Simulation summary

With evGW0@PBEsol, we obtain for CaTl₂I₄ (space group #12) (uniaxial [010] strain of -3.6%) a calculated VBM–CBM gap of 3.8 eV. Calculations on CsRbCa₂Bi₂ (space group #99) with r²SCAN+SOC yield an electron effective mass of 0.18 m_e. With hybrid DFT (HSE06), we obtain for Ti3SnO8 (space group Immm) a volume of 11 Å^3/atom. When unstrained Ba2ScTaO6 (Fm-3m) is measured, the band gap is 4.66 eV (powder, diffuse reflectance). With AM05, we obtain for Ba2ScTaO6 (space group I4/m) (on the lattice of Sr2ScTaO6) a calculated VBM–CBM gap of 3.1 eV. Calculations on MgCd₃Se₂Te₂ (space group #38) with DFT-PBEsol (remark: doubtful) yield a static dielectric constant of 11. Calculations on NaSrRhF₆ (space group #149) with HISS yield an elastic tensor component C33 of 72.36 GPa, an elastic tensor component C44 of 37.60 GPa, a Poisson's ratio from the Hill-averaged bulk and shear moduli of 0.321, a polycrystalline longitudinal elastic wave velocity vl of 4.782 km/s, a transverse elastic wave velocity in the polycrystal of 2.454 km/s and a Debye temperature from elastic constants of 330.9 K. With HSE06+BSE, we obtain for yttrium niobate (space group #141) a binding energy E_bind of the lowest momentum-direct exciton of 0.829 eV, an optical gap (lowest bright exciton) of 5.071 eV and a 589 nm refractive index with excitonic contributions included of 2.050. Calculations on BaCrNiAs₂ (space group #119) (+3.6% (100) biaxial strain) with DFT (LDA) yield a density of electronic states g(E) within roughly 0.2 eV on either side of the Fermi level of 0.596 states/eV per atom, a degree of spin polarisation around EF of 69.49 % and a maximum spin magnetic moment on a single atom of 2.163 μ_B. Calculations on Ca₄Cu₃AuGa₂ (space group #8) ((001) biaxial strain, ε∥ = +2%, ε⊥ = 0) with rev-vdW-DF2 yield a density of electronic states g(E) within roughly 0.2 eV on either side of the Fermi level of 0.535 states/eV per atom. Calculations on GaIn3As4 (space group P2/m) with hybrid DFT (HSE06) yield a density of electronic states g(E) within roughly 0.2 eV on either side of the Fermi level of 0.272 states/eV per atom. Calculations on NiZnSi (space group Pmmm) (on the lattice of NiZnGa) with DFT (r2SCAN) yield a density of electronic states g(E) within roughly 0.2 eV on either side of the Fermi level of 0.441 states/eV per atom, a mean magnitude of the group velocity on the Fermi surface of 6.279 10⁵ m/s and a maximum spin magnetic moment on a single atom of 0.000 μ_B. Calculations on Zr₂NiIn (space group #123) with DFT (r2SCAN) (remark: doubtful) yield a density of electronic states g(E) within roughly 0.2 eV on either side of the Fermi level of 0.995 states/eV per atom. In the lab, GeO2 (P42/mnm) shows a volume of 9.26 Å³/atom (diffraction). Calculations on ideal β-cristobalite GeO2 (space group Fd-3m) with PBEsol+U yield a volume of 21 Å^3/atom. With DFT (r2SCAN), we obtain for KBiTeSe (space group #160) a static dielectric constant of 37. Calculations on HfAsBi (space group #129) with DFT-PBEsol (remark: doubtful) yield a density of electronic states g(E) within roughly 0.4 eV on either side of the Fermi level of 0.239 states/eV per atom. With revPBE0, we obtain for Ca₃MgO₄ (space group #47) a calculated VBM–CBM gap of 6.4 eV. With DFT (r2SCAN), we obtain for PtS (space group P42/mmc) (-3% biaxial strain in the (100) plane) an E(ε) − E(0) of 35.83 meV per atom and an average in-plane normal stress (+ tensile, − compressive) of -10.59 GPa. Calculations on GaAl2P3 (space group Imm2) with GFN1-xTB (tight binding) yield a volume of 22 Å^3/atom. Calculations on W₂RuNi (space group #25) with PET-OMat-S (machine-learned potential) yield a lowest q = 0 optical phonon frequency ν_opt (minus sign if imaginary) of 54.08 1/cm. Calculations on CsTlO2 (space group R-3m) with DFT (r2SCAN) yield a direction-averaged optical dielectric constant of 5.116 and a n∞ (orientational average) of 2.262. Calculations on MnOsAl (space group #129) with MS2 yield a calculated VBM–CBM gap of 0.0 eV. Calculations on Pb₂Sn₂SeTe₃ (space group #160) (+1% (0001) biaxial strain) with MACE-MPA-0 (machine-learned potential) yield an E(ε) − E(0) of 1.059 meV per atom and an average in-plane normal stress (+ tensile, − compressive) of 0.516 GPa. Calculations on MoCuAl2 (space group P4/mmm) with DFT (r2SCAN) yield a volume of 14 Å^3/atom. Calculations on antifluorite lithium telluride (-1.5% (001) biaxial strain) with PBEsol+D3(BJ) yield an E(ε) − E(0) of 1.735 meV per atom and an average in-plane normal stress (+ tensile, − compressive) of -0.873 GPa. With DFT-PBEsol, we obtain for wolframite-type indium niobate (+4.5% [100]/[010] shear strain) a lowest q = 0 optical phonon frequency ν_opt (minus sign if imaginary) of 111.2 1/cm. With hybrid DFT (HSE06), we obtain for GeSi7 (space group Pm) a calculated minimum direct band gap of 0.972 eV. With hybrid DFT (HSE06), we obtain for InAl₃As₂Sb₂ (space group #160) (under an applied pressure of 6 GPa) a calculated VBM–CBM gap of 1.4 eV. Calculations on CdBr₃ (space group #5) with DFT (r2SCAN) (remark: doubtful: it relaxed to a cell whose proportions differ from the given one's by over 8%) yield a lowest q = 0 optical phonon frequency ν_opt (minus sign if imaginary) of 31.40 1/cm, a direction-averaged optical dielectric constant of 3.541 and a n∞ (orientational average) of 1.882. With PET-OMat-S (machine-learned potential), we obtain for Ca₄InGa₅Si₂ (space group #44) (remark: without LO-TO splitting) a highest-frequency Γ mode without LO–TO splitting of 287 1/cm. Calculations on Cr₃Ge (space group #223) (-1% (001) biaxial strain) with PET-OMAD-S (machine-learned potential) yield a volume of 11 Å^3/atom. Calculations on ordered Sc₀.₅Al₀.₅N (space group #141) ((001) biaxial strain, ε∥ = +1.5%, ε⊥ = 0) with DFT-PBEsol yield an E(ε) − E(0) of 6.240 meV per atom and an average in-plane normal stress (+ tensile, − compressive) of 6.753 GPa. Calculations on Ta₂PtAl₃ (space group #166) with AM05 yield a calculated VBM–CBM gap of 0.0 eV.